Computed values

A sheet of PbSeO3 (+0.75% biaxial strain in its plane) was studied in PBEsol, where its reciprocal of the direction-averaged inverse hole effective mass equals 2.272 m_e.

orthorhombic LaHfNO₂ (Pmma, No. 51) (at 3 GPa) was studied in PBEsol, where its reciprocal of the direction-averaged inverse hole effective mass equals 0.575 m_e.

Within PBEsol, cubic CSi₅N₈ (F4̄3m, No. 216) (remark: doubtful) is found to have a reciprocal of the direction-averaged inverse hole effective mass of 0.715 m_e.

Within LDA, trigonal ScGe₂SbS₅ (P3m1, No. 156) is found to have a reciprocal of the direction-averaged inverse hole effective mass of 0.488 m_e.

YSc3GaN5 (R3m) (on the lattice of YSc3InN5) was studied in r2SCAN, where its reciprocal of the direction-averaged inverse hole effective mass equals 0.595 m_e.

Within LAK, AgHgAsS3 (Cc) (-4.5% biaxial strain in the (001) plane) is found to have a reciprocal of the direction-averaged inverse hole effective mass of 1.120 m_e.

Within revPBE, orthorhombic ordered SrHf₀.₅Ti₀.₅O₃ (Amm2, No. 38) (-1% (001) biaxial strain) (remark: doubtful) is found to have a reciprocal of the direction-averaged inverse hole effective mass of 1.415 m_e.

zinc-blende AlAs (+0.8% (110) biaxial strain) was studied in RPBE, where its reciprocal of the direction-averaged inverse hole effective mass equals 0.214 m_e, its strain-induced change in total energy equals 1.288 meV per atom and its average in-plane stress (tensile positive) equals 1.068 GPa.

Within PBEsol, tetragonal ordered Al₀.₅Ga₀.₅P (P4̄m2, No. 115) is found to have a reciprocal of the direction-averaged inverse hole effective mass of 0.285 m_e.

Within PBE, Pb3HfTi2O9 (P4mm) is found to have a reciprocal of the direction-averaged inverse hole effective mass of 0.589 m_e.

hexagonal ordered InGa₀.₅Al₀.₅O₃ (P6̄m2, No. 187) (at 2 GPa) was studied in r2SCAN, where its reciprocal of the direction-averaged inverse hole effective mass equals 1.903 m_e.

In the lab, unstrained SnSe (orthorhombic Pnma (layered, black-phosphorus-like)) shows a hole mass of 0.2 m_e (Shubnikov-de Haas oscillations). SnSe (Cmcm) (-1% uniaxial strain along [100]) was studied in optB88-vdW, where its reciprocal of the direction-averaged inverse hole effective mass equals 0.117 m_e.

Within rev-vdW-DF2, trigonal Sn₂ZrS₅Se (P3m1, No. 156) is found to have a reciprocal of the direction-averaged inverse hole effective mass of 0.587 m_e.

tetragonal ordered Ba₀.₅Ca₀.₅MgO₂ (P4/mmm, No. 123) was studied in PBE, where its reciprocal of the direction-averaged inverse hole effective mass equals 0.951 m_e.

matlockite (PbFCl) was studied in RPBE (remark: doubtful), where its reciprocal of the direction-averaged inverse hole effective mass equals 1.669 m_e.

trigonal MgCdZnS₃ (P3m1, No. 156) was studied in PBE+D3(BJ), where its reciprocal of the direction-averaged inverse hole effective mass equals 0.468 m_e.